First-principles data

[PET-OMat-S (machine-learned potential)] Sc4HfTiIr6 in C2/m, -0.5% biaxial strain in the (100) plane: total energy per atom referenced to zero strain = 0.697 meV per atom, mean in-plane stress (negative in compression) = -1.351 GPa
[r2SCAN] Sr2NiCu in R3m: density of states within about 0.2 eV of the Fermi energy = 0.743 states/eV per atom, Voigt–Reuss–Hill shear modulus = 11.21 GPa, isotropic Young's modulus in the Voigt–Reuss–Hill (VRH) scheme = 29.43 GPa, elastic tensor component C11 = 62.79 GPa, elastic tensor component C12 = 23.30 GPa, elastic tensor component C13 = 10.23 GPa
[r2SCAN] Cd4SbAsBr2 in I-4: lowest ω_opt(Γ) (< 0 if imaginary) = 26.34 cm^-1
[vdW-DF-C09] Ca3SeC3 in Cmmm: mean atomic volume = 20.6 Å³/atom
[HSE06] rhombohedral ordered PbSe0.6Te0.4 in #160: computed direct gap Eg,dir = 1.690 eV
[LDA] rhombohedral KMg4Sb3 in #166: E_f = -0.48 eV per atom
[PBEsol] orthorhombic ordered Mg0.5Zn0.5Se in #26 (remark: without LO-TO splitting): highest Γ-point phonon frequency = 290 cm^-1
[r2SCAN] rhombohedral NaMgBi in #166: reciprocal of the direction-averaged inverse hole effective mass = 0.159 m0
[HSE06+D3(BJ)] monoclinic IBrCl2 in #8 (remark: doubtful: this method may have relaxed the cell to another structure than the given one): highest Γ-point phonon frequency of the simulation cell = 361.0 cm^-1
[evGW@r2SCAN] cubic Li2BeSi in #216: computed band-gap energy = 0.81 eV
[r2SCAN] rhombohedral AuMgBi in #166: mean atomic volume = 25.0 Å³/atom
[SevenNet-l3i5 (machine-learned potential)] trigonal MoCu2Au2 in #164: mean atomic volume = 15.3 Å³/atom
[PET-OMAD-S (machine-learned potential)] tetragonal RhAgCu4 in #123 (remark: without LO-TO splitting): highest Γ-point phonon frequency = 250 cm^-1
[HSE06] tetragonal Lu2Hf2O5Se2 in #139: computed band-gap energy = 3.15 eV
[PBEsol] trigonal SrNiSeO6 in #149, in the unit cell of SrNiTeO6: lowest ω_opt(Γ) (< 0 if imaginary) = 108.9 cm^-1
[LDA] trigonal CaSn2Se3 in #164: E_f = -0.96 eV per atom
[LDA] TiP-type MoC, under an applied pressure of 4 GPa: density of states within about 0.2 eV of the Fermi energy = 0.349 states/eV per atom
[r2SCAN+D3(BJ)-ATM] rhombohedral SrTiO3 in #148: static relative permittivity = 16.2 [measured: SrTiO3 (Pm-3m): static permittivity = 310 (293 K)]
[HSE06] BN in P-6m2, -3% uniaxial strain along [1-100]: computed band-gap energy = 5.67 eV [measured: unstrained BN (P-6m2): optical gap = 6.04 eV (deep-UV cryogenic micro-photoluminescence of the exciton)]
[HISS] chalcopyrite CdSiAs2 in I-42d, +2% biaxial strain in the (100) plane: computed band-gap energy = 1.83 eV [measured: unstrained CdSiAs2 (I-42d): band gap = 1.6 eV]
[PBEsol] monoclinic Ra2YBiO6 in #12 (remark: without LO-TO splitting): highest Γ-point phonon frequency = 678 cm^-1
[vdW-DF2] Hf4N4AtBr3 in Fmm2: E_f = -1.79 eV per atom
[PBEsol] K2Na2Cd4Bi3As in I4mm: mean atomic volume = 29.5 Å³/atom
[r2SCAN+rVV10] trigonal ZrPt2Se4Te2 in #164: density of states within about 0.2 eV of the Fermi energy = 0.246 states/eV per atom